First-principles data

## SbTeI (C2/m)
optB88-vdW results
calculated direct gap E_g^dir: 1.05 eV

## hcp thulium (P6_3/mmc, No. 194)
optB86b-vdW results
longitudinal velocity of sound: 3.08 km/s
transverse sound speed c_T: 1.83 km/s
Debye temperature θ_D: 195 K
measured: longitudinal speed of sound = 3.009 km/s (293 K), transverse speed of sound = 1.809 km/s (293 K), Debye temperature = 200 K (compiled low-temperature limit)

## monoclinic zirconium triselenide (P2_1/m, No. 11)
SCAN results
formation energy per atom: -1.2 eV per atom

## brunogeierite (iron orthogermanate)
HSEsol results
remark: in its own antiferromagnetic order
net spin moment: 0.0 Bohr magnetons per atom

## cubic cobalt diselenide
PBE+U results
spin magnetic moment of Co: 1.32 Bohr magnetons

## triclinic zinc molybdate
PBE0 results
volume: 15 Å³/atom
measured: volume = 14.27 Å³/atom (diffraction)

## corundum-type Mg4Ta2O9 (P-3c1, No. 165)
GGA-PBE results
remark: of the electrons alone, at long wavelengths
n: 1.95
birefringence δ: 0.0195

## cubic NbRh3 (Pm-3m, No. 221)
vdW-DF3-opt2 results
volume: 14 Å³/atom
measured: volume = 14.34 Å³/atom (diffraction)

## monoclinic chromium(II) sulfide
r2SCAN+rVV10 results
volume: 16 Å³/atom
measured: CrS (P63/mmc): volume = 14.81 Å³/atom (diffraction)

## CrF2 (P21/c)
SCAN results
calculated band gap E_g: 2.0 eV

## cubic rubidium calcium fluoride (Pm-3m, No. 221)
LDA results
calculated direct gap E_g^dir: 6.73 eV
measured: band gap = 10.8 eV (perovskite, impurity luminescence excitation spectrum)

## B1 rubidium chloride
optB88-vdW results
shear modulus of a randomly oriented polycrystal: 8.65 GPa
polycrystalline elastic modulus E: 22.4 GPa
polycrystalline Poisson's ratio ν: 0.296
stiffness matrix element C11: 46.2 GPa
stiffness matrix element C12: 4.4 GPa
stiffness matrix element C13: 4.4 GPa
measured: shear modulus = 7.4 GPa (polycrystal, 298 K), Young's modulus = 19.73 GPa (NaCl structure, polycrystal, 298 K, Voigt-Reuss-Hill average of single-crystal constants, from single-crystal elastic constants), Poisson's ratio = 0.3 (polycrystal, 298 K), C11 = 36.45 GPa (rock salt, single crystal), C12 = 6.49 GPa (NaCl structure, single crystal, 4.2 K, adiabatic)